## TiTeSe (P3m1)
r2SCAN+rVV10 results
density: 5.68 g/cm³
energy above competing phases: -8 meV/atom
cohesive energy: 4.45 eV/atom
states at Fermi level: 0.34 per eV per atom
measured: TiTeSe (CdI2 type, P-3m1): density = 5.79 g/cm³ (X-ray diffraction)

## ZnSnAs2 (P-4m2)
r2SCAN+rVV10 results
density: 5.56 g/cm³
energy above competing phases: -95 meV/atom
cohesive energy: 3.06 eV/atom
measured: ZnSnAs2 (I-42d): density = 5.53 g/cm³ (298 K, pycnometry)

## CuHg2GaSe4 (I-4)
HSE06 results
computed band gap: 0.44 eV

## Ta3In (Fm-3m), (331)-oriented surface
r²SCAN results
work function: 4.41 eV

## Cu2MnSiTe4 (I-42m)
r2SCAN+rVV10 results
density: 5.57 g/cm³
energy above competing phases: 23 meV/atom
cohesive energy: 3.52 eV/atom

## Ti2CoSi2 (C2/m)
r²SCAN results
largest atomic moment: 0.69 μB
magnetisation: 0.00 T
size of the spin polarisation at Fermi level: 0.00 %
lead of parallel spins over the best other order: -13 meV per magnetic atom

## Be15CrO16 (Cm)
r²SCAN results
remark: the magnetic order is undecided
largest atomic moment: 2.93 μB
magnetisation: 0.20 T
lead of parallel spins over the best other order: -1 meV per magnetic atom

## Mg4VO5 (I4/m)
r2SCAN+U results
energy of a vacancy of O in a face: 6.44 eV

## B1 PbTe
HSE06+D3 results
volume: 32.6 Å³/atom
measured: volume = 33.73 Å³/atom (diffraction)

## Ca3Al2O6 (R3)
HSE06 results
volume: 13.8 Å³/atom
measured: Ca3Al2O6 (Pm-3m): volume = 13.43 Å³/atom (diffraction)

## Ga2SbP (P-4m2)
HSE06 results
computed least direct gap: 0.86 eV

## Ba2Mg5Pb3 (P-4m2)
r²SCAN results
volume: 30.4 Å³/atom